## Ti3VO8 (space group Pm)
PET-OMat-S (machine-learned potential) results
compression modulus: 79 GPa

## ZrSnTe4 (space group Cmc2_1, orthorhombic), +2.25% uniaxial strain along [010], other dimensions held
B1WC results
calculated band gap Eg: 0.92 eV

## In2SiO5 (space group Pnma, orthorhombic), on the lattice of Y2SiO5
r2SCAN results
mean NN distance: 1.823 angstrom
mean first-shell distance at the In site: 2.246 angstrom

## BaBiCuS3 (space group Cmcm)
r2SCAN results
hole effective mass mh* harmonically averaged over directions: 1.893 m_0

## Ga2Al4N3As3 (space group Cm, monoclinic)
PET-OMAD-S (machine-learned potential) results
remark: doubtful: this method may have relaxed the cell to another structure than the given one; without LO-TO splitting
ω_max(Γ): 691 cm^-1

## V2AlC (space group R3m)
PET-OMat-S (machine-learned potential) results
Debye temperature from elastic constants: 725.1 K
observed: V2AlC (P63/mmc): Debye temperature 696 K (polycrystal, from elastic constants, ultrasonic speeds of sound)

## Sc6ZrSnO2 (space group Cm)
r2SCAN results
volume per atom: 18.7 Å3/atom

## La2Lu2In2O (space group I4/mmm, tetragonal)
HSE06 results
compression modulus: 63 GPa